When Ba2 O6 Pd1 Zr1 (Fm-3m, No. 225) is calculated with DFT (LDA), the volume is 13 Å³/atom.

We ran vdW-DF3-opt2 on Au1 Ba1 Mg2 (Cmcm, No. 63) and found that its volume is 28 Å³/atom.

As measured, Ir3 Mo1 (P63/mmc) has a volume of 14.29 Å³/atom (diffraction). When Ir3 Mo1 (Pm-3m, No. 221) is calculated with PET-OMAD-S (machine-learned potential), the volume is 14 Å³/atom.

When ScInAl2N4 (P-4m2) (+2.4% biaxial strain in the (001) plane) is calculated with PET-OMat-S (machine-learned potential), the volume is 13 Å³/atom.

We ran DFT (LDA) on MoSe2 (P63mc) and found that its volume is 19 Å³/atom.

We ran WC on Ge3 Pb1 Si3 Sn1 (Pm, No. 6) and found that its volume is 25 Å³/atom.

We ran DFT (PBEsol) on Ag3 Al1 Ga2 Se6 (P31m, No. 157) and found that its volume is 21 Å³/atom.

When InAl5P3Bi3 (P3m1) is calculated with PET-MAD-S 1.6 (machine-learned potential), the volume is 27 Å³/atom.

Experiment gives Hg1 O1 (Imm2) a volume of 16.13 Å³/atom (diffraction). We ran DFT (PBEsol) on Hg1 O1 (Pmmn, No. 59) and found that its volume is 18 Å³/atom.

When ordered In0.875Al0.125 (P-6m2, No. 187) is calculated with PET-MAD-S 1.6 (machine-learned potential), the volume is 25 Å³/atom.

When unstrained Ga1 N1 (P63mc) is measured, the volume is 11.52 Å³/atom (diffraction). We ran DFT (r2SCAN) on Ga1 N1 (-1.2% uniaxial strain parallel to [1-100]) and found that its volume is 11 Å³/atom.

When Ca2 Cd1 Cu1 Ga6 (C222, No. 21) is calculated with DFT (r2SCAN), the volume is 19 Å³/atom.

We ran PET-OMat-S+D3(BJ) (machine-learned potential) on Mg1 O2 Sn1 (I4mm, No. 107) (biaxially strained by +1% in the (100) plane) and found that its volume is 17 Å³/atom.

When ordered Sn0.125Si0.875 (I-42m, No. 121) is calculated with GFN1-xTB (tight binding), the volume is 23 Å³/atom.

When Hf1 Mg6 O8 (Fm-3m, No. 225) is calculated with r2SCAN+D3(BJ), the volume is 10 Å³/atom.

When Hf2ZrPt3Zn3 (Amm2) is calculated with DFT (PBEsol), the volume is 17 Å³/atom.

We ran DFT (PBEsol) on Zr2N (P-3m1) and found that its volume is 16 Å³/atom.

We ran DFT (r2SCAN) on Hf1 N3 Ti2 (Immm, No. 71) and found that its volume is 10 Å³/atom.

We ran OFR2 on B1 Rh2 Ru1 Zr1 (P4/mmm, No. 123) and found that its volume is 14 Å³/atom.

When Ga1 Hf1 Mg1 Zn1 (Pmmm, No. 47) (biaxially strained by +0.75% in the (010) plane) is calculated with DFT (PBEsol), the volume is 17 Å³/atom.

When Ga5 In2 P7 (R3m, No. 160) is calculated with DFT (r2SCAN), the volume is 22 Å³/atom.

When Ga1 H1 Li1 Sb1 (P3m1, No. 156) is calculated with DFT (PBEsol), the volume is 19 Å³/atom.

We ran PET-MAD-S 1.6 (machine-learned potential) on Ag1 Au1 In4 (P4/mmm, No. 123) and found that its volume is 24 Å³/atom.

We ran rVV10 on P3 W2 (P63/mmc, No. 194) and found that its volume is 17 Å³/atom.